Computed values

* WMoS2Se2 in Cm, monoclinic, 2D form, 1-layer slab: optB88-vdW electron affinity 4.00 eV
* PbI2 (lead(II) iodide) in P6_3mc, hexagonal, 2D form, number of layers: 3: RPBE+D3 electron affinity 3.38 eV
* In2GaPAs2 in Imm2, (010) surface, 6.2 Å film: PBEsol electron affinity 4.78 eV
* phenacite-type germanium nitride, (0001) facet, d_slab = 7.8 Å: HSE06@PBE electron affinity 4.93 eV
* SnGeSi in Cm, monoclinic, (010) facet, d_slab = 6.2 Å, hydrogen termination: rVV10 electron affinity 3.48 eV
* InAl3AsBi3 in Cm, monoclinic, (010) facet, d_slab = 11.1 Å: PBEsol electron affinity 4.15 eV
* Cd2HgSSe2 in Imm2, orthorhombic, (100) facet, d_slab = 6.4 Å: PBE+D3(BJ) electron affinity 4.34 eV
* 3R-MoSSe in R3m, rhombohedral, 2D form, number of layers: 3: r²SCAN+rVV10 (remark: doubtful) electron affinity 3.86 eV
* quartz-type germania, (0001) facet, d_slab = 9.5 Å: PBEsol electron affinity 4.75 eV
* trirutile-type magnesium tantalate, (001) facet, d_slab = 13.8 Å: PBEsol electron affinity 4.82 eV
* Cd5S4Se in Imm2, (100) surface, 6.2 Å film: PBEsol+D3 electron affinity 4.17 eV
* Mg2AsI in R3m, (11-20) surface, 6.6 Å film: PBEsol electron affinity 3.56 eV
* Ge4Se3S, 2D form: HSE06 electron affinity 3.10 eV
* Sb2S3 (antimony sulfide) in R-3m, rhombohedral, 2D form, number of layers: 2: PBE+D3 electron affinity 5.19 eV
* CaZn2As2 in P-3m1, (11-20) surface, 6.3 Å film: PBE+D3 electron affinity 3.67 eV
* MgZnTe2 in P3m1, (11-20) surface, 8.8 Å film: WC electron affinity 3.36 eV
* SiP2 (silicon diphosphide) in Pbam, orthorhombic, 2D form, number of layers: 3: PBE+D3(BJ) electron affinity 4.27 eV
* In2Ga2AlP5 in Imm2, orthorhombic, (010) facet, d_slab = 6.0 Å: PBEsol electron affinity 5.02 eV
* trigonal lithium niobate, (11-20) facet, d_slab = 10.3 Å: PBEsol electron affinity 3.87 eV; vs lab value: LiNbO3 (R3c): electron affinity = 1.5 eV
* rhombohedral Bi2Se3 in R-3m, sheet, 2 layers: PBE electron affinity 5.07 eV
* AgAlSSe in Cc, monoclinic, (010) facet, d_slab = 12.5 Å: HSE03 electron affinity 3.87 eV
* GeSi2 in P-3m1, (11-20) surface, 5.8 Å film, hydrogen-capped: LDA electron affinity 3.42 eV
* CsGaS2-mC16, (001) facet, d_slab = 13.8 Å: PBE+D3(BJ) electron affinity 2.58 eV
* Ga2AsN in Cm, monoclinic, (010) facet, d_slab = 16.0 Å: PBEsol electron affinity 4.15 eV
* ZnSnBr6 in R3, rhombohedral, 2D form, number of layers: 3: PBE+D3 electron affinity 5.56 eV
* tetragonal BaO2 in I4/mmm, (001) surface, 6.9 Å film: LDA electron affinity 2.37 eV
* wurtzite zinc telluride in P6_3mc, hexagonal, (11-20) facet, d_slab = 4.3 Å: LDA electron affinity 2.95 eV; vs lab value: ZnTe (zincblende, F-43m): electron affinity = 3.53 eV (300 K)
* In3PAsSb in Imm2, orthorhombic, (010) facet, d_slab = 8.9 Å: HSEsol electron affinity 3.92 eV
* LiScTe4 in P2_1/c, monoclinic, (001) facet, d_slab = 7.0 Å: PBEsol electron affinity 4.29 eV
* rock-salt NaBr in Fm-3m, (001) surface, 11.9 Å film: HSE06@PBE electron affinity 1.82 eV; vs lab value: NaBr (Fm-3m): electron affinity = 0.4 eV (experimental parameter quoted from the review by Poole et al.)
* beta-GaSe in P63/mmc, sheet, 4 layers: PBE+rVV10L electron affinity 4.16 eV; vs lab value: GaSe (phase not stated): electron affinity = 3.35 eV
* 2H-indium arsenide, (10-10) facet, d_slab = 3.8 Å: RPBE electron affinity 3.37 eV; vs lab value: InAs (F-43m): electron affinity = 4.9 eV (300 K)